Computed values

Within DFT-r2SCAN, Ti$_{4}$CuAg (Cmmm) is found to have a mass density of 6.206 g cm⁻³, an average nearest-neighbor distance of 2.797 Å, an a-axis length of 4.150 Å, a unit-cell edge length b of 11.28 Å, a c-axis length of 4.150 Å and a mean distance d$_{avg}$ of the 12 nearest atoms from the Cu site of 2.846 Å.

HgGa$_{4}$P$_{4}$Se (R3m) (fixed HgGa$_{4}$As$_{4}$Se cell) was studied in DFT-r2SCAN, where its calculated minimum direct band gap equals 0.630 eV.

Within DFT-r2SCAN, V2Nb2MoWP6 (R3, no. 146) is found to have a density of states N(E) averaged over approximately E$_{F}$ ± 0.4 eV of 0.450 states/eV per atom, a highest Γ-point phonon frequency of the simulation cell of 440.3 cm⁻¹ and an energy of mixing ΔE$_{mix}$ (reference states: VNbMoP$_{3}$ and VNbWP$_{3}$, both in space group R3) of -0.388 meV atom⁻¹.

RaAgSF (P4/nmm) was studied in MS-PBEl, where its cell volume per atom equals 23 Å³ per atom.

When ScPd (Pm-3m) is measured, the volume is 17.69 Å³/atom (diffraction). CsCl-type ScPd was studied in PET-OMAD-S (machine-learned potential), where its cell volume per atom equals 17 Å³ per atom.

Within PET-OMat-S (machine-learned potential), RbLaSSe (R3m) is found to have a formation energy per atom of -1.9 eV per atom.

WRu$_{4}$Al$_{3}$ (P4/mmm) was studied in PBEsol+DMFT, where its largest local d moment surviving at long times in the paramagnet equals 0.000 μ_B, its largest equal-time local magnetic moment of any d shell equals 1.420 μ_B and its effective mass enhancement equals 1.091.

Mg$_{5}$SeTe$_{4}$ (I-4m2) (-1% biaxial strain parallel to (001)) was studied in DFT-PBEsol, where its strain energy per atom equals 0.708 meV atom⁻¹ and its average in-plane normal stress (+ tensile, − compressive) equals -0.352 GPa.

Cu$_{2}$SiTeS$_{2}$ (Cc) was studied in DFT-PBEsol, where its formation energy per atom equals -0.3 eV per atom.

Measurements on NaHF2 (R-3m) find a volume of 11.98 Å³/atom (diffraction). Within DFT-r2SCAN, NaHF$_{2}$ (Pnnm) is found to have a cell volume per atom of 11 Å³ per atom.

Within DFT-HSE06, La$_{2}$PtCuGe$_{2}$ (P-6m2) is found to have a bulk modulus B of 89 GPa.

Within DFT-HSE06, Lu$_{2}$BiSbO$_{6}$ (R3) (-0.5% biaxial strain parallel to (0001)) is found to have a calculated minimum direct band gap of 4.137 eV.